Q: What does HISS give for chalcopyrite CuInS$_2$ (using the r²SCAN-relaxed structure)?
A: The calculated least direct gap is 1.69 eV.
In experiments on CuInS2 (I-42d), the band gap is 1.5 eV (chalcopyrite, 298 K).

Task: estimate the r2SCAN-L result for chalcopyrite CuAlSe$_2$ in I$\bar{4}$2d.
Answer: volume 21.8 Å³ per atom
When it is measured, the volume is 21.54 Å³/atom (diffraction).

Task: estimate the r2SCAN+rVV10 with independent particles and G0W0's gap, at long wavelengths result for rock-salt KCl in Fm$\bar{3}$m (structure relaxed with r2SCAN+rVV10).
Answer: refractive index 1.48 and birefringence 0.000
Experimentally, KCl (Fm-3m) has a refractive index of 1.4904 (sylvite, at 589.33 nm, in air).

Task: estimate the OFR2 result for Nb$_2$SnC MAX phase.
Answer: energy of formation -0.51 eV per atom

Q: What does r²SCAN give for rock-salt LaSe in Fm-3m?
A: The energy of formation is -2.25 eV per atom.
Experimentally, it has a formation enthalpy of -405 kJ/mol, or -2.099 eV/atom (cubic, 298 K).

Task: estimate the rev-vdW-DF2 result for Th3P4-type La$_3$Te$_4$.
Answer: lattice constant a 9.623 Å
When it is measured, a = 9.628 Å (diffraction).

Task: estimate the r2SCANh result for monoclinic Mg$_7$Si$_4$O$_{14}$(OH)$_2$ in C2.
Answer: volume 9.2 Å³ per atom
In the lab, Mg7Si4O14(OH)2 (Pmma) shows a volume of 9.28 Å³/atom (diffraction).

Q: What does r²SCAN give for orthorhombic K$_2$SO$_4$ in Pnma?
A: The bulk modulus is 34 GPa.